NaCl-type ThC: theory against experiment

Cohesive energy
- calculated, r2SCAN+rVV10: 7.46 eV/atom
- calculated, PBE: 7.35 eV/atom
- calculated, r2SCAN: 7.19 eV/atom
- lab: 1435 kJ/mol, or 7.436 eV per atom (heats of formation)
- lab: 7.35 eV per atom (cubic, atomization energy from thermochemical data at 298 K)

Formation energy
- calculated, HSE06: -0.369 eV/atom
- calculated, revTPSS: -0.382 eV/atom
- calculated, vdW-DF2: -0.396 eV/atom
- calculated, B3LYP: -0.459 eV/atom
- calculated, r2SCAN+D4: -0.423 eV/atom
- calculated, PBE0: -0.403 eV/atom
- calculated, the RPA on formation and cohesion (on r2SCAN's orbitals): -0.39 eV/atom
- calculated, PET-OMat-S (machine-learned potential): -0.343 eV/atom
- calculated, PBE: -0.276 eV/atom
- calculated, LDA: -0.237 eV/atom
- calculated, r2SCAN: -0.413 eV/atom
- calculated, LAK: -0.374 eV/atom
- calculated, r2SCAN+rVV10: -0.426 eV/atom
- calculated, r2SCAN+SOC: -0.5 eV/atom
- lab: -123.8 kJ/mol, or -0.6418 eV/atom (formation enthalpy, 298 K, standard enthalpy of formation)

Resistivity at 300 K
- calculated, PBEsol+SOC: 65 μΩ cm
- calculated, r2SCAN: 53 μΩ cm
- calculated, PBEsol: 34.19 μΩ cm
- lab: 25 μΩ cm (rock salt)